crystal	space group	system	measured	method	remark	volume per atom [Å³ per atom]
silver sulfide (Ag2S)	No. 63	-	Ag2S (P21/c): volume = 17.97 Å³/atom (diffraction)	PBEsol	-	19.4
IrPt2Al3	Cmmm	-	-	PET-OMat-S (machine-learned potential)	-	14.4
CaTlInBr4	No. 8	-	-	SevenNet-l3i5 (machine-learned potential)	-	37.1
Y3InS6	No. 146	-	-	MS1	-	24.9
Ti	P6/mmm	-1.5% uniaxial strain along [0001]	unstrained Ti (P63/mmc): volume = 17.66 Å³/atom (diffraction)	PET-MAD-S 1.6 (machine-learned potential)	-	17.0
CaCo2Si2	No. 139	+2.4% equibiaxial strain in (001)	-	BEEF-vdW	-	15.5
Mn5Cu	No. 65	-	-	PBEsol	doubtful	10.8
LaYAg2	No. 38	-	-	PBEsol	-	25.5
KLiZrF6	No. 149	-	-	SCAN0	-	15.6
TiSnPtS6	No. 146	+1.2% equibiaxial strain in (0001)	-	LDA	-	19.7
ordered Zr0.5Ti0.5S2	No. 164	-	-	r²SCAN+D3(BJ)	-	20.9
Sr2YScAg4Zn2	No. 21	-	-	PBEsol	-	23.7
Al3PSb2	No. 119	+0.5% equibiaxial strain in (110)	-	r2SCAN	-	26.4
ordered In0.5Ga0.5P	No. 160	-	-	optB88-vdW	-	24.1
ScAuGe	No. 216	-	ScAuGe (P63mc): volume = 18.34 Å³/atom (diffraction)	r2SCAN	-	20.2
Ir2CuZn	No. 99	+1.5% [100] uniaxial strain	-	HSE06	-	13.6
FrK2TaO4	No. 121	-	-	HSE06	-	22.5
ordered Mg0.5Hg0.5Te	No. 156	pressurized to 3 GPa	-	PET-MAD-S 1.6 (machine-learned potential)	-	32.4
Cs2Na2TiTe4	No. 21	-	-	MACE-MPA-0 (machine-learned potential)	-	43.6
Sr2CdAsSb	No. 36	+1.5% equibiaxial strain in (010)	-	HSE06	-	32.2
SnO2	C2/m	-	SnO2 (P42/mnm): volume = 11.91 Å³/atom (diffraction)	vdW-DF-C09	-	14.7
In3Al2As3P2	No. 8	-	-	PET-OMAD-S (machine-learned potential)	-	24.8
Hf3GeSn2	No. 156	-	-	PBEsol	-	24.1
InGaPAs	P3m1	-	-	r²SCAN+D3(BJ)	-	24.0